DFT results

With PET-MAD-S 1.6 (machine-learned potential), we obtain for HfGa₂F₈ (space group C2/m, no. 12) a volume of 13.9 Å³ per atom.
With MACE-MPA-0 (machine-learned potential), we obtain for CdBe₃Se₂Te₂ (space group R3m, no. 160) a bulk modulus of 61 GPa.
With HSE06, we obtain for SrTiPb₂O₆ (space group F4̄3m, no. 216) a calculated band gap of 3.41 eV.
Calculations on Y₅Mo₂O₁₂ (space group C2/m, no. 12) (+3% uniaxial strain along [100]) with PBEsol yield a volume of 13.1 Å³ per atom. Experiment gives unstrained Y5Mo2O12 (C2/m) a volume of 13.10 Å³/atom (diffraction).
With SevenNet-l3i5 (machine-learned potential), we obtain for LaAs2 (space group Cmmm) (remark: doubtful: it relaxed to a cell whose proportions differ from the given one's by over 8%) a volume of 24.6 Å³ per atom. In the lab, LaAs2 (Cc) shows a volume of 24.90 Å³/atom (295 K, diffraction).
Calculations on C₃H₂₀N₄O₁₀ (space group Fmm2, no. 42) (at 4 GPa) with r²SCAN+D3(BJ)-ATM (remark: doubtful) yield a hole mass (harmonic mean over directions) of 4.940 m_e.
With PBEsol, we obtain for tetragonal CaTiO3 (space group I4/mcm) a formation energy of -3.27 eV per atom. Experiment gives CaTiO3 (Pnma) a formation enthalpy of -1660.6 kJ/mol (298 K).
Calculations on Ba₂Lu₂O₅ (space group Ima2, no. 46) (+1.5% biaxial strain in the (100) plane, other dimensions held) with HSE06 yield a calculated band gap of 3.84 eV.